According to the learned potential PET-MAD, at its own relaxed structure and not DFT's, ZrAs<sub>2</sub>Se<sub>5</sub> in P-1, triclinic has a V<sub>0</sub> (MLIP-relaxed structure) of 27.96 Å3/atom, a MLIP formation energy (MLIP-relaxed structures) of -0.673 eV per atom and a ML-potential decomposition energy (negative if stable, all structures relaxed with the same potential) of 9 meV atom⁻¹.
At the r2SCAN+U+rVV10 level, BaFe2O3(OH)2·9H2O in P-1 shows a formation energy of -1.3 eV per atom.
According to vdW-DF-cx, vanadium molybdenum selenide (V<sub>2</sub>MoSe<sub>6</sub>) in P6<sub>3</sub>/mmc, hexagonal (remark: the magnetic order is undecided) has a largest atomic magnetic moment of 0.48 μ_B, a magnetisation μ<sub>0M</sub> of 0.07 T, a modulus of the electron spin polarization P(E<sub>F</sub>) of 5 % and an energy of the lowest non-ferromagnetic order relative to the ferromagnetic state of 0.0 meV per magnetic atom.
At the r²SCAN level, ZnAl<sub>2</sub>SiN<sub>4</sub> in P2<sub>1</sub>, monoclinic (NSP calculation) shows a formation energy of -1.3 eV per atom.
At the r²SCAN level, intermetallic Mn<sub>6</sub>Fe in I4/mmm, tetragonal shows a ρ<sub>calc</sub> of 6.53 g/cm^3, a decomposition energy (negative if stable) of 28 meV atom⁻¹, a crystal binding energy relative to isolated atoms of 3.41 eV per atom and a DOS at the Fermi level of 0.70 per eV per atom.
At the r2SCAN+rVV10 level, scandium iridium sulfide (ScIrS<sub>3</sub>) in C2/m, monoclinic shows a ρ<sub>calc</sub> of 5.84 g/cm^3, a decomposition energy (negative if stable) of 58 meV atom⁻¹ and a crystal binding energy relative to isolated atoms of 5.52 eV per atom.
According to r²SCAN, Zr<sub>2</sub>(CN<sub>2</sub>)N<sub>2</sub> in P6<sub>3</sub>/mmc, hexagonal has a net magnetic moment μ of 0.0 μB per atom.
According to r²SCAN, tantalum nitride (Ta<sub>3</sub>N<sub>5</sub>) in C2/m, monoclinic (NSP calculation) has a formation energy of -1.2 eV per atom. Experimentally, Ta3N5 (Cmcm) has a formation enthalpy of -849.8 kJ/mol (powder, high-temperature oxide melt drop solution calorimetry).
At the r2SCAN+rVV10 level, Be2CON2 in Fmm2 shows a formation energy of -1.4 eV per atom.
At the r2SCAN+rVV10 level, YbSiBr6 in R-3 shows a net magnetic moment μ of 0.0 μB per atom.
At the r2SCAN+rVV10 level, BeB2C2 in Pmmn shows a formation energy of -0.2 eV per atom.
At the r2SCAN+rVV10 level, zirconium tungsten oxide (ZrWO<sub>5</sub>) in Pbcm, orthorhombic shows a mean atomic volume of 13 Å3/atom.